Computed values

Ca1 Zn3 (R-3m) by r2SCAN -> volume-normalised absorption cross-section of a small spherical particle in water over 400–700 nm 22 μm²/μm³, volume-normalised absorption cross-section of a small spherical particle in water over 700–1350 nm 3.0 μm²/μm³
strontium aluminate (Pnma) by HSE06 -> theoretical VBM–CBM gap 6.25 eV [measured: SrAl2O4 (P21): band gap = 6.5 eV]
Eu1 H6 Pt1 (R-3m) by r2SCAN -> absolute value of the spin moment μ_S at the Eu site (SOC included) 6.73 Bohr magnetons, net spin moment with SOC 6.98 μB per formula unit
Ca2 Ir2 Sn3 Zn1 (Cm) by r2SCAN -> Ca 3d projected DOS at the Fermi level (states/eV per Ca atom) 0.29, Ir 5d projected DOS at the Fermi level (states/eV per Ir atom) 0.44, Zn 3d projected DOS at the Fermi level (states/eV per Zn atom) 0.013, Sn 5s projected DOS at the Fermi level (states/eV per Sn atom) 0.038, Sn 5p projected DOS at the Fermi level (states/eV per Sn atom) 0.38
Ag1 As1 Ba1 Se3 (C2/m) by r2SCAN+rVV10 -> first-neighbor distance r(As–Se) 2.33 Å, first-neighbor distance r(Ag–Se) 2.60 Å, first-neighbor distance r(Ba–Se) 3.23 Å
Ga2 I6 Sr1 (R3) by r2SCAN+rVV10 -> energy above the convex hull 0.0 meV/atom, cohesive energy (E_coh) 2.86 eV atom⁻¹, mass per unit volume 4.40 g/cm3, E_form (SOC) -0.987 eV atom⁻¹
F6 K1 Na1 Os1 (P312) by r2SCAN shifted to the HSE06 gap -> n_o(589 nm) 1.48, real part of the refractive index for E ∥ c at 589 nm 1.46
Ba1 Ni1 O8 P2 (P-3) by r2SCAN+U shifted to the HSE06 gap -> long-wavelength index of refraction 2.19, high-frequency dielectric constant 4.79, refractive index at a wavelength of 589 nm 2.50, double refraction at long wavelengths 0.065, birefringence at a wavelength of 589 nm 0.101, Abbe no. 2.9